PET-OMat-S (machine-learned potential) gives monoclinic Ta2VMnCo2 (C2/m) an E_f of -0.27 eV atom⁻¹.

r²SCAN predicts that monoclinic CuAg4Sn (C2/m) has an E_f of 0.08 eV atom⁻¹.

PBEsol gives cubic TiCoPtCu (F-43m) an E_f of -0.43 eV atom⁻¹.

PBEsol gives wurtz-stannite MgCu2SiSe4 an E_f of -0.52 eV atom⁻¹.

PET-OMAD-S (machine-learned potential) gives CuAu-ordered CuInS2 an E_f of -0.51 eV atom⁻¹. Experimentally, CuInS2 (I-42d) has a formation enthalpy of -221.7 kJ/mol.

MACE-MPA-0 (machine-learned potential) gives tetragonal FePdAl2 (P4/mmm) an E_f of -0.64 eV atom⁻¹.

PET-OMat-S (machine-learned potential) predicts that tetragonal LaMoGeN (P4/nmm) has an E_f of -0.70 eV atom⁻¹.

LDA gives monoclinic AlNbO4 (C2/m) an E_f of -3.23 eV atom⁻¹.

r²SCAN+SOC gives Hg7S2Se2Te3 (C2/m) (remark: doubtful: it includes the strain energy of another functional's geometry) an E_f of -0.09 eV atom⁻¹.

PET-OMat-S (machine-learned potential) predicts that tetragonal CaCdLaAg (P4mm) has an E_f of -0.33 eV atom⁻¹.

r²SCAN+rVV10 gives rhombohedral NiY2GeO6 (R-3) an E_f of -2.79 eV atom⁻¹.

mBEEF predicts that LiAgGa2S4 (I-42m) has an E_f of -0.87 eV atom⁻¹.

PBEsol predicts that Li2TaNbSe6 (R3) has an E_f of -0.77 eV atom⁻¹.

RPA@r²SCAN gives trigonal CaNi2LiZn2 (P-3m1) an E_f of -0.12 eV atom⁻¹.

LDA gives Zr2AgIn (Cmmm) an E_f of -0.26 eV atom⁻¹.

r²SCAN+D3(BJ) gives monoclinic Y3H3I2ClBr3 (Cm) an E_f of -1.84 eV atom⁻¹.

PET-OMAD-S (machine-learned potential) gives hexagonal CaY3 (P-6m2) an E_f of 0.04 eV atom⁻¹.

optB86b-vdW predicts that rhombohedral CsYIn2I6 (R3) (remark: doubtful: it includes the strain energy of another functional's geometry) has an E_f of -1.35 eV atom⁻¹.

rVV10 predicts that monoclinic Te5Se3O16 (Pm) has an E_f of -0.96 eV atom⁻¹.

HSE06 gives A15 Ti3Pt an E_f of -0.70 eV atom⁻¹.

r²SCAN+SOC predicts that hexagonal HfZrCS (P6_3mc) has an E_f of -1.56 eV atom⁻¹.

PET-OMat-S (machine-learned potential) gives monoclinic Cd2MgBeS2Se2 (Pm) an E_f of -0.82 eV atom⁻¹.

SG4 predicts that monoclinic PbSi3 (C2/m) (remark: doubtful: it includes the strain energy of another functional's geometry) has an E_f of 0.32 eV atom⁻¹.

r²SCAN gives trigonal CsRbCd2As2 (P-3m1) an E_f of -0.53 eV atom⁻¹.